DFT results

r²SCAN predicts that 4H-SiC in P6_3mc (-1.2% biaxial strain in the (0001) plane) has a volume of 10.1 Å³ per atom. In experiments on unstrained SiC (27-layer polytype, R3m), the volume is 10.34 Å³/atom (diffraction). GGA-PBEsol predicts that MgBeSn2P2As2 in P1 has a volume of 23.2 Å³ per atom. r²SCAN predicts that Ba2MgSb2 in Cmc21 has a volume of 38.8 Å³ per atom. GGA-PBEsol gives AgCd2AlSe4 in I-42m a volume of 26.0 Å³ per atom. HSE gives B11 TiAu in P4/nmm (+1.6% uniaxial strain along [001]) a volume of 16.8 Å³ per atom. As measured, unstrained TiAu (Pm-3m) has a volume of 17.23 Å³/atom (diffraction). GGA-PBEsol gives LaZrSi3 in P6_3/mmc a volume of 20.5 Å³ per atom. rMS-RPBEl predicts that MgSiO3 in R3c (at 1.5 GPa) has a volume of 8.6 Å³ per atom. Measurements on MgSiO3 (Pbca) at ambient pressure find a volume of 10.39 Å³/atom (diffraction). GGA-PBEsol predicts that TaZr2TiN4 in Pmm2 has a volume of 10.8 Å³ per atom. optB88-vdW gives MgPbSe2 in P-3m1 a volume of 25.9 Å³ per atom. PET-OMat-S (machine-learned potential) predicts that Ti2HfC3 in Immm has a volume of 11.0 Å³ per atom. r²SCAN gives MgZn3Ge2O8 in R-3m a volume of 10.2 Å³ per atom. GGA-PBEsol predicts that Ge2C3 in C2/m has a volume of 10.7 Å³ per atom. GGA-PBEsol predicts that MgLaZn2Cd in I-4m2 has a volume of 21.7 Å³ per atom. rev-vdW-DF2 gives CuAg in P4/nmm a volume of 14.5 Å³ per atom. GGA-PBEsol predicts that BeZnS2 in Pmn2_1 has a volume of 16.5 Å³ per atom. MACE-MPA-0 (machine-learned potential) gives Ba2LaZrO6 in C2/m (-0.8% uniaxial strain along [010]) a volume of 17.3 Å³ per atom.